Task: estimate the DFT-PBEsol result for In4SbAs2P [P-42m].
Answer: density 5.460 g/cm³, mean distance to the nearest neighbour 2.623 Å, lattice constant a 6.148 Å, lattice constant c 6.131 Å and mean distance from the In site to its 4 nearest neighbours 2.661 Å

Task: estimate the AM05 result for Zn3MgO4 [P3m1] (-3.6% biaxial strain in the (11-20) plane).
Answer: hole mass (harmonic mean over directions) 0.863 m_e

Task: estimate the DFT-PBEsol result for PtNi3SiGe3 [Pm] (-3.6% biaxial strain in the (001) plane).
Answer: longest distance from Pt to its first shell of neighbours 2.868 Å and strain normal to the (001) plane 4.607 %

Q: What does PET-OMat-S+D3(BJ) (machine-learned potential) give for In2Ga3Sb5 [I-4m2]?
A: The shear modulus (Hill average) is 23.26 GPa, the Young's modulus (Hill average) is 59.70 GPa, the elastic constant C11 is 81.29 GPa, the elastic constant C12 is 20.57 GPa, the elastic constant C13 is 36.18 GPa and the elastic constant C33 is 64.85 GPa.

Task: estimate the DFT-PBEsol result for La2CrO4 [I4/mmm] (remark: doubtful: it includes the strain energy of another functional's geometry).
Answer: formation energy -2.9 eV per atom

Q: What does DFT-PBEsol give for Al4GaAs5 [R3m] (+2.4% uniaxial strain along [0001])?
A: The calculated band gap is 1.1 eV.

Task: estimate the PBE+D3(BJ) result for a nanosheet of CuTe2Br (on the lattice of CuTe2Cl).
Answer: electron affinity 4.1 eV

Q: What does DFT-PBE give for rock-salt CaSe [Fm-3m] (at 0.5 GPa) (remark: without LO-TO splitting)?
A: The highest zone-center phonon frequency is 173 cm⁻¹.
Measurements on CaSe (Fm-3m) at ambient pressure find a highest zone-centre phonon of 168 cm⁻¹ (single crystal, infrared reflection).

Q: What does r2SCAN+rVV10 give for Ga4SeTe5 [Cm] (remark: doubtful: it includes the strain energy of another functional's geometry)?
A: The formation energy is -0.2 eV per atom.

Task: estimate the DFT (r2SCAN) result for FeSO3F [P2_1/c].
Answer: net magnetic moment 0.0 μB per atom

Q: What does hybrid DFT (HSE06) give for zinc blende copper(I) chloride (-2% uniaxial strain along [001])?
A: The calculated band gap is 2.4 eV.
Measurements on unstrained CuCl (F-43m) find a band gap of 3.4 eV.

Q: What does TPSS give for ZnCoO2 [P3m1] (remark: not the ground state)?
A: The largest spin moment on one atom is 2.539 μB.

Q: What does DFT-PBE give for Hf2CaSr2O7 [I4mm]?
A: The formation energy is -3.3 eV per atom.

Task: estimate the WC result for Zn2CuO3 [C2].
Answer: density of states within about 0.4 eV of the Fermi level 0.558 states/eV per atom and largest spin moment on one atom 0.001 μB

Task: estimate the DFT-PBEsol result for BaSrHf2O6 [Imm2] (+2.25% shear strain between [100] and [010]).
Answer: mean electron effective mass 0.58 electron masses

Q: What does DFT (r2SCAN) give for ZrRbCsF6 [P-3m1] (-0.75% uniaxial strain along [1-100])?
A: The calculated band gap is 7.6 eV.

Task: estimate the DFT-PBE result for Cu2NF [P-4m2] (+1.2% uniaxial strain along [110]).
Answer: density of states within about 0.2 eV of the Fermi level 0.338 states/eV per atom, mean Fermi velocity 3.412 10⁵ m/s, energy relative to the unstrained cell 0.142 meV/atom and uniaxial stress, positive in tension 0.349 GPa

Q: What does DFT-PBEsol give for a sheet of TaNbS4?
A: The density of states within about 0.2 eV of the Fermi level is 0.740 states/eV per atom.

Task: estimate the LDA (VWN) result for Zn3Sc [P6_3/mmc].
Answer: calculated band gap 0.0 eV

Task: estimate the DFT-PBE result for iron(III) tantalate (FeTaO4) [P2_1/c] (-1.2% uniaxial strain along [100]).
Answer: lattice constant a 5.553 Å, lattice constant b 4.775 Å, lattice constant c 5.616 Å, density 7.343 g/cm³, mean distance to the nearest neighbour 1.993 Å and shortest distance from Fe to its first shell of neighbours 2.024 Å

Q: What does PET-OMat-S (machine-learned potential) give for Li2SrGa2 [I4/mmm]?
A: The bulk modulus is 32 GPa.

Q: What does DFT (r2SCAN) give for wurtzite SiGe [P6_3mc] (-2.4% uniaxial strain along [0001])?
A: The calculated smallest direct gap is 0.544 eV.

Task: estimate the DFT-PBE result for Sn2GeSe3 [P-3m1].
Answer: volume 26 Å³ per atom

Q: What does MACE-MPA-0 (machine-learned potential) give for Os2Ge3 [P-4c2]?
A: The volume is 16 Å³ per atom.
In the lab, it shows a volume of 15.02 Å³/atom (diffraction).